NaCdSb (Pnma): theory against experiment

### Transverse speed of sound
| source | value | notes |
|---|---|---|
| lab | 1.564 km/s | ceramic, measured speed of sound |
| lab | 1.56 km/s | at room temperature, by ultrasonic echoes |
| r²SCAN+rVV10 | 1.79 km/s | calculated |

### Longitudinal speed of sound
| source | value | notes |
|---|---|---|
| lab | 2.836 km/s | ceramic, measured speed of sound |
| lab | 2.84 km/s | at room temperature, by ultrasonic echoes |
| r²SCAN+rVV10 | 3.36 km/s | calculated |

### Mean speed of sound
| source | value | notes |
|---|---|---|
| lab | 1.743 km/s | polycrystal |
| r²SCAN+rVV10 | 2 km/s | calculated |